First-principles data

| crystal | symmetry | functional | volume [Å³/atom] | experiment |
|---|---|---|---|---|
| CuSe2 | Pnnm | r²SCAN | 19.6 | volume 19.43 Å³/atom (diffraction) |